DFT results

Within r²SCAN+D3(BJ)-ATM, a (10-10) slab of hexagonal BaNaP in P-62m (6.8-Å-thick slab) is found to have an ionization energy of 2.6 eV. A Ti dopant on a Hf site (site 1 of 2) in trigonal C<sub>4</sub>Hf<sub>2</sub>MoSi in P3m1 (1 out of 8) was studied in DFT-r2SCAN, where its density of states within about 0.4 eV of the Fermi level equals 0.449 states/eV per atom. Within EAM (force field), a (110) slab of tetragonal CoFe<sub>2</sub>Pd in P4/mmm (7.8-Å-thick slab) is found to have a surface energy of 1.7 J/m2. Within PBE+D3(BJ), a sheet of WSSe in P-3m1 (4 layers) is found to have a cleavage energy of 0.6 J/m2. Within DFT-r2SCAN, an As dopant on a Se site (next to 2 Ge and 1 Sn) in monoclinic GeSe<sub>4</sub>Sn in P2/m (1 out of 16) (remark: doubtful: it includes the strain energy of another functional's geometry) is found to have a substitution energy of 1.4 eV. Within PBE+D3, rock-salt OZn (remark: doubtful: it includes the strain energy of another functional's geometry) is found to have a formation energy of -1.3 eV/atom. Experimentally, OZn (zincite, P63mc) has a formation enthalpy of -348.3 kJ/mol (298 K). A (110) slab of Nowotny–Juza LiNZn (5.2-Å-thick slab) was studied in HSE06@PBE, where its computed band gap equals 1.5 eV. As measured, bulk LiNZn (F-43m) has a band gap of 1.91 eV (at an unstated temperature). Within MACE-MPA-0 (machine-learned potential), a (100) slab of orthorhombic O<sub>4</sub>SiTi in Pmn2<sub>1</sub> (4.2-Å-thick slab) is found to have a surface energy of 1.6 J/m2.